{"formula": "WVSe2S2", "case": "sheet", "xc": "r²SCAN", "formation energy from the elements [eV atom⁻¹]": -0.81}
{"formula": "cubic sodium tetraselenoantimonate", "sg": "I-43m", "xc": "r2SCAN+D4", "calculated E_gap [eV]": 1.29}
{"formula": "wurtzite indium mononitride (11-20) surface", "sg": "P6_3mc", "case": "slab thickness = 7.1 Å", "xc": "HSE06+D3(BJ)", "calculated E_g^dir [eV]": 1.329, "measured": "bulk InN (P63mc): band gap 0.67 eV (direct)"}
{"formula": "Pb4SnS2Te3", "sg": "R-3m", "xc": "HSE03", "calculated E_g^dir [eV]": 0.622}
{"formula": "Ti3NiSi4", "sg": "Pm", "case": "neutral Ti interstitial, 32-atom cell", "xc": "r²SCAN", "remark": "doubtful: the average over energy may be far from the value at the Fermi level itself, and can even change the other way", "DOS near E_F (about ±0.4 eV) [states/eV per atom]": 0.489}
{"formula": "Li2VAlO4", "sg": "P2/m", "case": "neutral Li-on-Al antisite, 32-atom cell", "xc": "GGA-PBE", "total magnetic moment per cell [μB]": 6, "largest on-site spin moment [μB]": 1.366}
{"formula": "Ge1 Sb2 Se2 Te2", "sg": "R3m", "xc": "LDA", "Hill-averaged shear modulus G_H [GPa]": 28.80, "Hill-averaged Young's modulus [GPa]": 71.41, "C11 [GPa]": 98.87, "C12 [GPa]": 25.45, "C13 [GPa]": 30.40}
{"formula": "2H-WSSe", "case": "2D form, 2-layer stack", "xc": "HSE06", "calculated E_g^dir [eV]": 1.565, "measured": "WSSe (alloy, P63/mmc): optical gap 1.77 eV (1 layer, micro-photoluminescence peak)"}
{"formula": "Bi1 Cl4 Tl1 (010) surface", "sg": "Cmmm", "case": "slab thickness = 15.2 Å", "xc": "LDA", "ionization energy [eV]": 6.47}
{"formula": "TaNbV2O10", "sg": "P4", "xc": "GGA-PBEsol", "cell length a [angstrom]": 6.789, "lattice constant c [angstrom]": 4.001}
{"formula": "zirconium monosilicide (ZrSi)", "case": "slab model of the (010) surface, thickness ≈ 8 Å, Al substituted for the outermost Si", "xc": "GGA-PBE", "work function Φ [eV]": 3.97}
{"formula": "HfTiO4", "sg": "C2/m", "case": "(001) surface, 13.1 Å film", "xc": "PET-MAD-S 1.6 (machine-learned potential)", "γ_surf [J m⁻²]": 0.65}